Calculated properties

According to PET-OMAD-S (machine-learned potential), CaY4Pt5 (P4/mmm) has a volume of 21 Å³/atom. According to HSE06 hybrid DFT, PbSnSSe (R3m) has a volume of 27 Å³/atom. At the HSE03 level, NiAgAl2 (Fm-3m) shows a volume of 14 Å³/atom. According to rev-vdW-DF2, Sn2Se3Te (Cc) has a volume of 28 Å³/atom. According to DFT (PBEsol), Hg3STe2 (Imm2) has a volume of 31 Å³/atom. According to DFT (PBEsol), LaY4Bi4Sb (Immm) has a volume of 31 Å³/atom. According to DFT (PBEsol), Cd2TeSe (Pmc21) has a volume of 31 Å³/atom. At the SevenNet-l3i5 (machine-learned potential) level, Rb4Au2O (C2/m) shows a volume of 35 Å³/atom. According to r2SCAN+D3(BJ), Be3Se2S (C2/m) has a volume of 17 Å³/atom. At the MACE-MPA-0 (machine-learned potential) level, NbTe4 (P4/mcc) shows a volume of 29 Å³/atom. In experiments on NbTe4 (P4/mcc), the volume is 28.88 Å³/atom (diffraction). At the DFT (PBEsol) level, MgLa3Pt2AuIn2 (Amm2) shows a volume of 23 Å³/atom. At the r2SCAN meta-GGA level, ZrVN2 (P4/mmm) shows a volume of 11 Å³/atom.